Simulation summary

* GeSi₇C₈ in R3m, +1.6% biaxial strain in the (0001) plane: r²SCAN conduction-band effective mass 0.44 m_0
* In2TeSe in R3m: PBE+D3(BJ) ΔHf -0.36 eV/atom
* Co3Ni3Sb2 in P4mm, +0.5% uniaxial strain along [100]: SevenNet-l3i5 (machine-learned potential) atomic volume 12.8 Å3/atom
* Pb₂SSe in R3̄m: GGA-PBEsol calculated band gap 0.17 eV [measured: PbS0.5Se0.5 (alloy, Fm-3m): band gap 0.33 eV (300 K)]
* Bi₄S₃Te₃, atomically thin sheet, +3% uniaxial strain in its plane, at right angles to a shortest lattice vector: HSE calculated smallest valence-to-conduction band gap at the same k-point 1.714 eV
* InGaN₂ in P3m1, -3% biaxial strain in the (11-20) plane: GFN1-xTB (tight binding) strain energy 13.83 meV atom⁻¹, average of the two in-plane principal stresses (tension taken as positive) -5.056 GPa
* SiGe in Ama2: GGA-PBE calculated smallest valence-to-conduction band gap at the same k-point 0.407 eV
* BaTiO₃ in Pm3̄m, on the lattice of BaSnO3: MACE-MPA-0 (machine-learned potential) Voigt–Reuss–Hill shear modulus 67.13 GPa, Hill-averaged Young's modulus 164.0 GPa, elastic stiffness constant C11 152.6 GPa, elastic stiffness constant C12 70.85 GPa, elastic stiffness constant C44 93.62 GPa, Hill-averaged Poisson ratio 0.221 [measured: unstrained BaTiO3 (P4mm): shear modulus 38 GPa (ceramic, 298 K, about 99% dense, ultrasonic); unstrained BaTiO3 (cubic, Pm-3m): Young's modulus 120 GPa (ceramic, above Tc), C11 214 GPa, C12 140 GPa, C44 108 GPa (single crystal, paraelectric phase); unstrained BaTiO3 (tetragonal, P4mm): Poisson's ratio 0.332 (polycrystal, 293 K)]
* body-centered cubic Ni: LDA mean density of states in a window of roughly ±0.2 eV centred on EF 1.798 states/eV per atom, ⟨vF⟩ 2.585 10⁵ m/s, DOS spin polarization near EF -50.70 %, largest local spin magnetic moment μ_spin 0.513 μB [measured: Ni (Fm-3m): ordered moment 0.6 μB (for Ni, reduced to saturation at 0 K)]
* Na₂MgSn in P6₃/mmc: WC atomic volume 27.7 Å3/atom [measured: volume 27.85 Å³/atom (293 K, diffraction)]
* FePtNi₂ in Pmmm, +2.4% biaxial strain in the (001) plane: EAM (force field) strain energy 12.40 meV atom⁻¹, average of the two in-plane principal stresses (tension taken as positive) 6.983 GPa
* VNbC₂ in R3̄m: r²SCAN mean density of states in a window of roughly ±0.2 eV centred on EF 0.492 states/eV per atom